First-principles data

As measured, unstrained PbTe (Fm-3m) has a volume of 33.36 Å³/atom (120 K, diffraction). At the PET-MAD-S 1.6 (machine-learned potential) level, rocksalt lead monotelluride [Fm3̄m] ([001] axis strained uniaxially by +1.5%) shows a volume per atom of 35.6 Å3/atom. Experiment gives Ga0.6Al0.4N (alloy, wurtzite, P63mc) a band gap of 4.22 eV (film, 295 K, optical transmission). At the PBEsol level, ordered Ga₀.₆Al₀.₄N [Imm2] shows a computed direct band gap of 2.553 eV. According to MACE-MPA-0+D3(BJ) (machine-learned potential), ordered GaTe₀.₅Se₀.₅ [P3̄m1] has a Hill-averaged shear modulus GH of 19.19 GPa, a modulus of elasticity (Hill average) of 47.97 GPa, a stiffness matrix element C11 of 71.13 GPa, a stiffness matrix element C12 of 21.25 GPa, a stiffness matrix element C13 of 14.80 GPa and a stiffness matrix element C33 of 49.54 GPa. At the GFN1-xTB (tight binding) level, the niobium ruthenium oxide NbRu₃O₈ [Cmmm] shows a compression modulus of 150 GPa. At the rSCAN level, intermetallic NbTiMo₂ [Fm3̄m] shows a density of electronic states g(E) within roughly 0.2 eV on either side of the Fermi level of 1.065 states/eV per atom and a Fermi velocity averaged over the Fermi surface of 5.186 10⁵ m/s. According to PBEsol, the lanthanum silver vanadium oxide LaAgV₂O₆ [P4/mmm] (at 2 gigapascals) has a total magnetic moment per atom of 0.14 μB/atom. According to r2SCAN, Nb₂CP [Pmc2₁] (at 4.5 gigapascals) has a density of electronic states g(E) within roughly 0.2 eV on either side of the Fermi level of 0.511 states/eV per atom. Experiment gives unstrained InP (F-43m) an electron mass of 0.077 m_e (at Γ). According to GLLB-SC, indium monophosphide ([110] axis strained uniaxially by -0.75%) has an effective mass of electrons of 0.08 m0. At the r2SCAN level, chromous oxide [P4₂/mmc] shows a lattice parameter a of 2.937 Å, a cell length c of 5.375 Å, a crystallographic density Dx of 4.869 g/cc, an average nearest-neighbour interatomic distance of 1.991 Å, a shortest bond length from Cr to its first coordination sphere of 1.991 Å and a longest Cr bond length in the first coordination shell of 1.991 Å. According to SCAN, Pb₃P₂As₄I₄ [P3m1] (remark: doubtful: the average over energy may be far from the value at the Fermi level itself, and can even change the other way) has a density of electronic states g(E) within roughly 0.4 eV on either side of the Fermi level of 0.601 states/eV per atom. At the PBEsol level, the tantalum titanium zinc silicide TaTi₃Zn₂Si₂ [C2/m] shows a density of electronic states g(E) within roughly 0.4 eV on either side of the Fermi level of 0.642 states/eV per atom and a ΔE relative to the Fmm2 configuration of -11.01 meV per atom. At the HSE06 level, Hg3Cd3SeTe5 [P3m1] (on the lattice of Hg3Zn3SeTe5) shows a computed band-gap energy of 0.71 eV. At the PET-OMAD-S (machine-learned potential) level, the barium titanium molybdenum oxide Ba₂TiMoO₆ [P4/mmm] (-1.5% (001) biaxial strain) shows a volume per atom of 12.5 Å3/atom. According to r2SCAN, WReS₃Se [P3m1] has a density of electronic states g(E) within roughly 0.2 eV on either side of the Fermi level of 0.354 states/eV per atom, a near-EF spin polarization of 61.61 % and a largest atomic spin magnetic moment of 0.687 Bohr magnetons. As measured, Na3Sb (P63/mmc) has a volume of 29.48 Å³/atom (diffraction). According to PBEsol, cubic trisodium antimonide [Fm3̄m] has a volume per atom of 25.8 Å3/atom. According to MACE-MPA-0 (machine-learned potential), SnGe [P63mc] has a compression modulus of 53 GPa. At the PBE level, barium aluminum tantalate [P4/mmm] shows a computed band-gap energy of 0.95 eV. According to LAK, LiAlSe2 [R3m] has a formation energy from the elements of -1.09 eV per atom. According to LDA (VWN), the vanadium tin sulfide VSnS₄ [P3m1] (-2.25% (0001) biaxial strain) has a largest atomic spin magnetic moment of 0.858 Bohr magnetons. According to SevenNet-0 (machine-learned potential), the erbium zirconium carbide ErZrC₂ [R3̄m] has a volume per atom of 14.6 Å3/atom. At the r2SCAN level, the potassium copper vanadium nitride KCuVN₂ [P4̄m2] (biaxially strained by -1.5% in the (001) plane, cell otherwise fixed) (remark: doubtful) shows a total magnetic moment per atom of 0.20 μB/atom. According to PBEsol, intermetallic Au₅Ag₆In₃ [P3m1] (-2.25% (0001) biaxial strain) has a volume per atom of 17.6 Å3/atom. Experiment gives AlGaO3 (alloy, R-3c) a band gap of 6.45 eV (film, XPS energy-loss onset). According to PBEsol, beta-AlGaO₃ has a computed direct band gap of 3.215 eV. At the r2SCAN level, InGaSbAs [R3m] shows a lowest q = 0 optical phonon frequency ν_opt (minus sign if imaginary) of 42.08 cm⁻¹. Experiment gives unstrained LaSc3B4O12 (Cc) a volume of 11.10 Å³/atom (diffraction). At the PET-OMat-S (machine-learned potential) level, beta-LaSc3B4O12 [R32] (-1% uniaxial strain along [1-100]) shows a volume per atom of 11.4 Å3/atom. According to SevenNet-0 (machine-learned potential), the barium lithium gallium oxide Ba₂LiGaO₄ [P4/mmm] has a formation energy from the elements of -2.14 eV per atom. At the revPBE level, ordered Ta₀.₆Nb₀.₄C [R3̄m] shows a density of electronic states g(E) within roughly 0.2 eV on either side of the Fermi level of 0.336 states/eV per atom. According to PBE, ordered Al₀.₂₅Ga₀.₇₅Sb [P3m1] (at 4 gigapascals) (remark: doubtful: the gap is so narrow that the bands may be inverted) has an effective mass of electrons of 0.05 m0. In the lab, As2O3 (Fd-3m) shows a volume of 16.98 Å³/atom (diffraction). At the r2SCAN+rVV10 level, arsenolite (arsenious oxide) shows a volume per atom of 16.1 Å3/atom. At the r2SCAN level, the titanium molybdenum aluminum carbide Ti₃Mo₃Al₂C₄ [P3m1] (at 2.5 gigapascals) shows a lattice parameter a of 3.019 Å, a cell length c of 18.59 Å, a crystallographic density Dx of 6.038 g/cc, an average nearest-neighbour interatomic distance of 2.213 Å, a shortest bond length from C to its first coordination sphere of 2.067 Å and a longest C bond length in the first coordination shell of 2.212 Å. At the rev-vdW-DF2 level, InGa₂PBi₂ [I4̄m2] (+1.5% (001) biaxial strain) shows a density of electronic states g(E) within roughly 0.2 eV on either side of the Fermi level of 0.154 states/eV per atom. According to PBE+D3(BJ), ordered Mg₀.₅Zn₀.₅O [Pmma] (+2% (100) biaxial strain) has a lattice parameter a of 4.242 Å, a lattice parameter b of 3.559 Å, a cell length c of 6.126 Å, a crystallographic density Dx of 4.369 g/cc, an average nearest-neighbour interatomic distance of 2.041 Å and a shortest bond length from O to its first coordination sphere of 2.033 Å.